ZrAsF (C2, no. 5)
functional: r2SCAN+rVV10
crystallographic density D_x: 5.87 g cm⁻³
energy above the convex hull of competing phases: 189 meV atom⁻¹
cohesion energy: 5.52 eV atom⁻¹
N(E_F): 0.31 per eV per atom

manganic fluoride (C2/c, no. 15)
functional: r2SCAN+U
shear modulus of elasticity: 23 GPa
E-modulus: 54 GPa

MoLiSiO4 (Pnma, no. 62)
functional: r2SCAN+U
atomic volume: 10.7 Å^3/atom

Bi2B9SeS8 (P-3m1, no. 164)
functional: r2SCAN+rVV10
atomic volume: 17.4 Å^3/atom

NbZr2SrN5 (Cmc21, no. 36)
functional: r2SCAN meta-GGA
computed VBM–CBM gap: 0.96 eV

magnesium dicarbide (P42/mnm, no. 136)
functional: r2SCAN meta-GGA
net magnetic moment μ: 0.00 μB/atom

Mg2PbO4 (Pmma, no. 51), light: lamp, lifetime: 1, gap: HSE06, bands: semilocal
functional: HSE06, with r2SCAN's spin-orbit correction
computed band gap E_g in the photovoltaic cell: 1.75 eV

Co2La3C3 (P1, no. 1)
functional: r2SCAN meta-GGA
remark: the magnetic order is undecided
net magnetic moment μ: 0.10 μB/atom

CrO(OH) (Pmn21)
functional: r2SCAN+U
atomic volume: 7.8 Å^3/atom
experimental value: volume 7.70 Å³/atom (diffraction)

Tm2S3 (Ia-3)
functional: r2SCAN meta-GGA
bulk modulus B: 74 GPa

Ru3S5F2 (P21)
functional: r2SCAN+rVV10
atomic volume: 14.6 Å^3/atom

ZrAg3Cs2F12 (C2, no. 5)
functional: r2SCAN meta-GGA
net magnetic moment μ: 0.00 μB/atom

InNi2Sb3 (Pm, no. 6)
functional: r2SCAN+rVV10
net magnetic moment μ: 0.00 μB/atom

Ni3CoScAs4 (P21/m, no. 11)
functional: r2SCAN+rVV10
crystallographic density D_x: 7.36 g cm⁻³
energy above the convex hull of competing phases: 91 meV atom⁻¹
cohesion energy: 4.52 eV atom⁻¹
N(E_F): 0.45 per eV per atom

Ta2WC3 (P-3m1)
functional: r2SCAN meta-GGA
crystallographic density D_x: 14.84 g cm⁻³
energy above the convex hull of competing phases: 158 meV atom⁻¹
cohesion energy: 8.15 eV atom⁻¹
N(E_F): 0.36 per eV per atom

beta-Cu2BaS2
functional: r2SCAN+rVV10
shear modulus of elasticity: 35 GPa
E-modulus: 91 GPa

ScLiTe2 (R-3m, no. 166)
functional: r2SCAN meta-GGA
E_form: -1.38 eV atom⁻¹

Co4Mn3Ge6 (Cmm2, no. 35), (110) slab
functional: r2SCAN meta-GGA
surface energy σ: 1.28 J m-2

Ca4SrSi2 (I4/mmm, no. 139)
functional: r2SCAN meta-GGA
E_form: -0.45 eV atom⁻¹

ZrCa3O5 (Cmcm, no. 63)
functional: r2SCAN meta-GGA
atomic volume: 13.6 Å^3/atom

BiFe3 (P63/mmc, no. 194)
functional: r2SCAN meta-GGA
bulk modulus B: 87 GPa

NiAuO5N (P-1, no. 2)
functional: r2SCAN+rVV10
computed lowest direct bandgap: 1.13 eV

Pt3P4 (Pca21, no. 29)
functional: r2SCAN+rVV10
atomic volume: 15.9 Å^3/atom

CoMn2Ge (I-4m2, no. 119)
functional: r2SCAN meta-GGA
shear modulus of elasticity: 75 GPa
E-modulus: 187 GPa